{"compound": "AgAl", "space_group": "Pnma", "method": "vdW-DF", "theoretical band gap [eV]": 0.00}
{"compound": "tetragonal ZrO₂", "system": "+3% shear strain between [100] and [001]", "method": "DD-RSH-CAM+SOC", "theoretical band gap [eV]": 6.81, "lab value": "unstrained ZrO2 (tetragonal, P42/nmc): band gap 5.8 eV"}
{"compound": "Sc₂GaN₃", "space_group": "I4/mmm", "system": "at 3 GPa", "method": "GLLB-SC", "theoretical band gap [eV]": 1.90}
{"compound": "Cu₂ZnSiS₂Se₂", "space_group": "Fmm2", "method": "DFT-HSE06", "theoretical band gap [eV]": 1.97}
{"compound": "NiPtF6", "space_group": "R-3", "method": "r2SCANh", "theoretical band gap [eV]": 3.69}
{"compound": "W₂TaMo₃", "space_group": "P4mm", "system": "on the lattice of Ti2TaMo3", "method": "DFT-HSE06", "theoretical band gap [eV]": 0.00}
{"compound": "CsInCl₃", "space_group": "Fm3̄m", "method": "SCAN+rVV10", "theoretical band gap [eV]": 1.73, "lab value": "CsInCl3 (charge-ordered distorted double perovskite, I4/m): optical gap 3.0 eV (300 K, optical absorbance)"}
{"compound": "zinc-blende MgS", "method": "WC", "theoretical band gap [eV]": 3.31}
{"compound": "Mo₂PtAu", "space_group": "Cmmm", "system": "on the lattice of Nb2PtAu", "method": "HISS", "theoretical band gap [eV]": 0.00}
{"compound": "Y3Ru2Ni", "space_group": "P4/mmm", "system": "+2% biaxial strain in the (110) plane, other dimensions held", "method": "DFT-HSE06", "theoretical band gap [eV]": 0.00}
{"compound": "B₃PN₂", "space_group": "Cmcm", "method": "DFT-HSE06", "remark": "doubtful: the cells may differ in a second way, such as a distortion that only some of them made, so their differences needn't come from the stated change", "theoretical band gap [eV]": 1.51}
{"compound": "LaNi₂SbC", "space_group": "Cmcm", "method": "DFT-HSE06", "theoretical band gap [eV]": 0.00}
{"compound": "SrCd3Ga", "space_group": "I4mm", "method": "HSE12", "theoretical band gap [eV]": 0.00}
{"compound": "InSe", "space_group": "C2/m", "system": "+0.75% biaxial strain in the (100) plane", "method": "DSH", "theoretical band gap [eV]": 2.03, "lab value": "unstrained InSe (phase not stated): band gap 1.26 eV"}
{"compound": "CaMgO₂", "space_group": "Pmmn", "system": "+1.6% biaxial strain in the (001) plane", "method": "DFT-PBEsol", "theoretical band gap [eV]": 4.06}
{"compound": "K₂PbSe₂O₈", "space_group": "R3̄m", "system": "-2.4% biaxial strain in the (11-20) plane, other dimensions held", "method": "DFT-HSE06", "theoretical band gap [eV]": 5.31}